DFT results

PBEsol predicts that monoclinic Al2InP3 (C2/m) has a volume of 22 Å³/atom. PET-OMat-S (machine-learned potential) predicts that hexagonal NbTa2N3 (P-6) has a bulk modulus of 299 GPa. SevenNet-l3i5+D3(BJ) (machine-learned potential) predicts that orthorhombic YLaMgO4 (Aem2) has a formation energy of -3.3 eV/atom. HSE06 predicts that trigonal In3NAs2 (P3m1) (under 1 GPa) has a density of states within about 0.4 eV of the Fermi level of 0.072 states/eV per atom. PBEsol predicts that monoclinic Sn3Ge3STe5 (Cm) has a formation energy of -0.2 eV/atom. LDA predicts that Nb3Co2NiSi3 (P3m1) (+2% uniaxial strain along [0001], other dimensions held) has a density of states within about 0.2 eV of the Fermi level of 0.419 states/eV per atom. As measured, Fe0.3333Co0.3333Ni0.3333 (alloy, Fm-3m) has a saturation moment per atom of 1.7 μB (5 K, SQUID magnetometry). PBEsol gives orthorhombic NiCoFe (Amm2) a magnetic moment of 1.6 μB/atom. r²SCAN predicts that Ag5Al4 (P-1) (+0.75% uniaxial strain along [001]) has a volume of 16 Å³/atom. rSCAN predicts that orthorhombic IrCoTa2Ge2 (Pmc21) has a theoretical band gap of 0.0 eV. HSE06 predicts that triclinic NaSeO4 (P-1) has a volume of 15 Å³/atom. rSCAN gives a sheet of BiOI (bismuthyl iodide) (+1.5% in-plane biaxial strain) an ionization potential of 6.7 eV. RPA@r2SCAN gives orthorhombic GeSiO4 (Cmmm) a formation energy of -2.4 eV/atom.